Calculated properties

crystal	space group	case	functional	remark	result	measured
tetragonal Ag2ScInS4	I-4, #82	-	PET-MAD-S 1.6 (machine-learned potential)	-	E_f -1.0 eV/atom	-
rhombohedral CdZn3Se3Te	R3m, #160	-	vdW-DF3-opt2	-	computed Eg 0.3 eV	-
cinnabar (HgS)	-	strained +1.5% in shear between [0001] and [1-100]	r2SCAN+D3(BJ)	-	lowest ω_opt(Γ) (< 0 if imaginary) 36.38 cm-1	-
triclinic Au2HgGeTeSSe2	P1, #1	-	SG4	-	E_f -0.1 eV/atom	-
monoclinic Zn2Cd3S3Te2	C2, #5	-	HSE06 hybrid DFT	-	computed Eg 1.9 eV	-
Ca2Pd3Si	R-3m	-	optPBE-vdW	-	lowest ω_opt(Γ) (< 0 if imaginary) 73.29 cm-1	-
rhombohedral Sn4S7Se	R3m, #160	at 6 GPa	r2SCAN meta-GGA	-	volumetric change -10.27 %	-
triclinic GaAlSTeSe	P1, #1	-	AK13	-	computed Eg 2.8 eV	-
orthorhombic BaSr2FeO5	Immm, #71	-	WC	-	computed Eg 0.0 eV	-
hexagonal-diamond Ge	P63/mmc	-1% uniaxial strain along [1-100]	MACE-MPA-0 (machine-learned potential)	without LO-TO splitting	maximum zone-center phonon frequency (no LO-TO splitting) 277 cm-1	unstrained Ge (4-layer polytype, P63/mmc): highest zone-centre phonon 299 cm⁻¹ (powder, Raman)
rhombohedral Ag2Li2SrP2	R-3m, #166	-	DFT (PBEsol)	without LO-TO splitting	maximum zone-center phonon frequency (no LO-TO splitting) 411 cm-1	-
tetragonal YTa2Rh3	P4/mmm, #123	-	DFT-LDA	-	density of states within about 0.2 eV of the Fermi energy 0.999 states/eV per atom	-